Compound; Space group; Case; Method; Remark; Result; experimental value
BiNO4; No. 141; -; DFT (PBE); -; hole eff. mass (directional harmonic avg.) 2.265 m_0; -
SnHfS4; No. 65; -2.4% equibiaxial strain in (001); r2SCAN meta-GGA; -; "maximum first-shell bond length around sulfur 2.586 angstrom; strain perpendicular to the (001) plane 2.083 %"; -
CoFe2Mn2; No. 8; +1.2% equibiaxial strain in (001); DFT (PBEsol); doubtful; net magnetic moment μ 0.33 μB per atom; -
cubic barium titanate; No. 221; -3% equibiaxial strain in (001); rigid-ion Morse (force field); -; atomic volume 12.5 Å³ per atom; unstrained BaTiO3 (Pm-3m): volume = 12.86 Å³/atom (diffraction)
BC2As; No. 25; +1% equibiaxial strain in (100); PET-MAD-S 1.6 (machine-learned potential); -; atomic volume 9.2 Å³ per atom; -
BiSbSe3; -; free-standing 2D crystal; DFT (PBEsol); -; electron affinity 5.05 eV; -
ordered In0.25Ga0.25Al0.5N; No. 111; -2% [100] uniaxial strain; DFT (PBE); -; "cell parameter along the c axis 4.628 angstrom; ρ_calc 5.064 g cm⁻³; ⟨d_NN⟩ 1.956 angstrom; smallest first-neighbour distance of gallium 1.990 angstrom; maximum first-shell bond length around gallium 1.990 angstrom; mean lateral strain ε_lat 0.729 %"; -
ordered AlSb0.5As0.5; No. 115; -; PBE+D3(BJ); without LO-TO splitting; highest optical phonon frequency at Γ 364 cm^-1; -